DFT results

r2SCAN+rVV10 predicts that Bi₂SbTe₂S (space group P-3m1) has a theoretical density of 7.18 g/cm^3, a decomposition energy ΔEd (compound minus competing phases) of 8 meV/atom, an E_coh per atom of 2.91 eV atom⁻¹ and a DOS at EF of 0.02 per eV per atom.

HSEsol predicts that LaMgGa (space group P-62m) has a calculated bandgap of 0.00 eV.

r2SCAN predicts that the (331) surface of CuAu7 (space group Fm-3m) has a surface energy per unit area of 1.04 J m-2.

optB86b-vdW predicts that RbInO (space group C2/m) has a volume per atom of 24.6 A^3/atom.

r2SCAN gives InGeS₃ (space group P-31m) a theoretical density of 3.98 g/cm^3, a decomposition energy ΔEd (compound minus competing phases) of 7 meV/atom and an E_coh per atom of 3.57 eV atom⁻¹.

r2SCAN+rVV10 predicts that Al₂SnTe (space group I-42d) has a volume per atom of 30.0 A^3/atom.

the study of adsorption in HSE06 (starting from r2SCAN+rVV10's structures) gives the (001) surface of PdH₆C₄O₄ (space group P2₁/m) a CO adsorption energy (HSE06) of -0.01 eV.

r2SCAN+U gives the (011) surface of BeCr₂O₄ (space group Pnma) (remark: may be polar) a surface energy per unit area of 2.06 J m-2.

r2SCAN predicts that Sr6CaSn(BO3)6 (space group R-3) has a high-frequency dielectric constant ε∞ (r2SCAN) of 3.01.

r2SCAN predicts that PdAg₃ (space group I4/mmm) has a volume per atom of 16.6 A^3/atom.

r2SCANh predicts that MgTiN2 (space group R-3m) has a calculated bandgap of 1.25 eV.

HSE06 gives CsGaP (space group C2/m) a calculated minimum direct energy gap of 1.36 eV and a calculated SOC-corrected band gap of 0.91 eV.

r2SCAN predicts that Zr₅InPb₃ (space group P6₃/mcm) has a ΔHf of -0.41 eV atom⁻¹.

r2SCAN gives Nb₃Al (space group Cmcm) a volume per atom of 17.4 A^3/atom.

r2SCAN+rVV10 gives the (112) surface of CuAu-ordered In₀.₅Ga₀.₅Sb (space group P-4m2) a surface energy per unit area of 0.59 J m-2.

the study of a defect (r2SCAN, against HSE06's band edges, with one trapped carrier's self-interaction removed) gives the Ag_Zn defect in ZnBe₃Se₄ (space group P-43m) a defect formation energy (DFE) with EF at the center of the band gap, under defect-favoring growth conditions of 0.30 eV.

r2SCAN+U predicts that the (10-1) surface of ZrV₃O₉ (space group Cc) has a surface energy per unit area of 0.63 J m-2.

r2SCAN gives LaNiAl6 (space group P4/mmm) a modulus of rigidity of 63 GPa and a tensile modulus of 154 GPa.

r2SCAN+rVV10 predicts that GeI2Cl (space group C2/m) has a magnetization M of 0.00 μB per atom.

r2SCAN gives the (11-20) surface of high quartz (SiO₂) a surface energy per unit area of 0.97 J m-2. When SiO2 (quartz, P3121) is measured, the surface energy is 0.76 J/m² (single crystal, (11-20) face, 298 K, double cantilever cleavage).

r2SCAN predicts that the (102) surface of melilite-type Ba₂CoSi₂O₇ has a surface energy per unit area of 0.94 J m-2.

r2SCAN+rVV10 predicts that hexagonal Laves phase YOs₂ has a modulus of rigidity of 52 GPa and a tensile modulus of 145 GPa.

PBEsol gives L12 TiAl₃ a B0 of 112 GPa. In the lab, TiAl3 (I4/mmm) shows a bulk modulus of 97 GPa (ultrasonic pulse echo).

r2SCAN gives the (110) surface of MnFe₆Co₅ (space group Cmmm) a surface energy per unit area of 2.63 J m-2.

r2SCAN+rVV10 gives Ho₂Se₃ (space group Fddd) a modulus of rigidity of 31 GPa and a tensile modulus of 77 GPa.

r2SCAN gives the (114) surface of Sc₄Ir₃Zn (space group I4/mmm) a surface energy per unit area of 1.66 J m-2.

r2SCAN predicts that BiMg₂VO₆ (space group Cmcm) (gap: HSE06, wavelength: 589, thickness: 500) has a calculated Kane energy parameter of the lowest vertical band-to-band transition of 0.35 eV.

r2SCAN+rVV10 predicts that La₅Pt₂O₁₂ (space group C2/m) has an equilibrium crystal shape (ECS) elongation of 1.08, an equilibrium morphology flatness of 1.332, a fraction of the Wulff shape covered by the predominant {hkl} family of 36 %, an average surface energy of the equilibrium crystal shape of 1.22 J m-2, a formation energy ΔEf for a 5 nm crystallite of -2.608 eV atom⁻¹ and an equilibrium morphology sphericity of 0.92.

r2SCAN predicts that B20 CoSi (space group P2₁3) has a lowest antisite pair formation energy of 3.75 eV.

r2SCAN gives the (103) surface of TiNb₂C₃ (space group Immm) a work function φ of 3.63 eV.

r2SCAN+rVV10 predicts that ordered Mg₀.₅Hg₀.₅SiAs₂ (space group I-4) has a volume per atom of 23.4 A^3/atom.

r2SCAN predicts that the Vac_Y⁰ defect in YCoGe (space group Pnma) has a vacancy-induced Δμ_tot of 0.61 Bohr magnetons.